Formula & Space group & Case & Functional & Remark & Result & measured \\
\hline
HfPtS$_4$ & - & nanosheet & CHGNet 0.3.0 (machine-learned potential) & - & maximum zone-centre phonon frequency ω$_{max}$ of the modelled cell 354.0 1/cm & - \\
trigonal NbSi$_3$C$_4$ & #156 & neutral antisite silicon on the niobium sublattice, 32-atom cell & GFN1-xTB (tight binding) & - & average DOS within approximately ±0.4 eV of the Fermi level 0.317 states/eV per atom & - \\
B1 hafnium(III) nitride & - & - & r2SCAN & - & V/N 12 Å^3/atom & volume 11.53 Å³/atom (diffraction) \\
CdCl2-type cadmium dibromide & - & nanosheet, 2 layers & LDA & - & calculated energy band gap 2.8 eV & bulk CdBr2 (R-3m): optical gap 4.96 eV (lowest exciton absorption band) \\
ScGaN2 & P3m1 & (11-20) surface, 10.1 Å film & LDA & - & calculated energy band gap 1.9 eV & - \\
tetragonal MoAl$_2$ & #123 & neutral vacancy on the aluminum sublattice, under +0.75% of biaxial strain in the (001) plane, 48-atom cell & PBE & - & average DOS within approximately ±0.4 eV of the Fermi level 0.516 states/eV per atom & - \\
InSe & - & sheet & PET-OMAD-S (machine-learned potential) & - & formation energy from the elements -0.5 eV/atom & - \\
monoclinic NbWS$_2$Se$_2$ & #8 & nanosheet, 2 layers & rev-vdW-DF2 & - & average DOS within approximately ±0.2 eV of the Fermi level 0.543 states/eV per atom & - \\
orthorhombic MnCoF$_4$ & #65 & - & PBEsol & not the ground state & bulk modulus B$_0$ 102 GPa & - \\
high-temperature tetragonal niobyl phosphate & - & germanium substituting for phosphorus, 1 in 4 & LDA & doubtful & total magnetization of the cell 0.011 Bohr magnetons; largest single-site spin moment (m$_{max}$) 0.001 Bohr magnetons & - \\
TaMoN2 & P-3m1 & - & r2SCAN & - & average DOS within approximately ±0.4 eV of the Fermi level 0.412 states/eV per atom & - \\
monoclinic Ge$_2$SiN$_4$ & #9 & neutral vacancy on the nitrogen sublattice (site 2 of 4), 28-atom cell, from the pure elements & SevenNet-l3i5 (machine-learned potential) & - & defect formation enthalpy ΔH$_f$ 2.5 eV & - \\
cubic ordered Cd$_{0.75}$Zn$_{0.25}$Te & #215 & selenium substituting for tellurium, 1 in 16 & PW91 & doubtful: it includes the strain energy of another functional's geometry & substitution energy -0.4 eV & - \\
normal spinel dizinc stannate & - & - & MACE-MPA-0 (machine-learned potential) & - & V/N 12 Å^3/atom & - \\
trigonal Al$_3$P$_2$As & #156 & (11-20) slab, 9.8 Å film & LDA & - & E$_{vac}$ − E$_{CBM}$ 4.9 eV & - \\
orthorhombic Ti$_2$NiSn & #40 & (100) slab, 4.6 Å film & r2SCAN & - & electron work function 4.3 eV & - \\